Simulation summary

Compound & Symmetry & Case & Theory & Remark & Result & lab value \\
\hline
Fe7Co2Al3 & C2/m & - & DFT (r2SCAN) & - & average DOS within approximately ±0.4 eV of the Fermi level 0.644 states/eV per atom; spin polarization near the Fermi level -42.68 %; largest local magnetic moment (spin contribution) 2.636 μ_B & - \\
sulfur trioxide (SO$_3$) & P2$_1$/c & +6.75% shear strain between [001] and [010] & optB88-vdW & - & harmonic average of the effective mass of holes over crystal directions 3.572 m_e & - \\
WPd2Au & R-3m & - & hybrid DFT (HSE06) & - & lowest zone-centre optic mode frequency (negative when imaginary) 48.30 1/cm & - \\
SrCaS$_2$O$_8$ & R$\bar{3}$ & - & DFT (PBEsol) & - & lowest zone-centre optic mode frequency (negative when imaginary) 58.21 1/cm & - \\
Sc$_5$GaN$_6$ & C2/m & +1% biaxial strain in the (001) plane & DFT (r2SCAN) & - & calculated band-gap energy 0.8 eV & - \\
BaAg$_2$As$_2$ & I4/mmm & +0.8% uniaxial strain along [001] & DFT (r2SCAN) & - & average volume per atom 24 Å³/atom & unstrained BaAg2As2 (I4/mmm): volume = 23.02 Å³/atom (295 K, diffraction) \\
Hg5STe4 & Imm2 & +2% biaxial strain in the (010) plane & GAM & - & average volume per atom 38 Å³/atom & - \\
CaMg$_5$Se$_6$ & C2/m & - & GLLB-SC & - & calculated smallest direct gap 4.640 eV & - \\
FeCo2Zn & Fm-3m & - & WC & - & net spin moment 1.2 Bohr magnetons per atom & - \\
Ba2PtF6 & I4/mmm & - & mBEEF & doubtful: a missing or small moment may come from starting with too little spin, or none & average DOS within approximately ±0.2 eV of the Fermi level 0.118 states/eV per atom & - \\
Pb$_3$HgTe$_4$ & P4/mmm & - & DFT (LDA) & - & formation energy per atom -0.3 eV per atom & - \\
cobalt pyrophosphate (Co$_2$P$_2$O$_7$) & P2$_1$/c & - & DFT (PBEsol) & - & formation energy per atom -1.7 eV per atom & - \\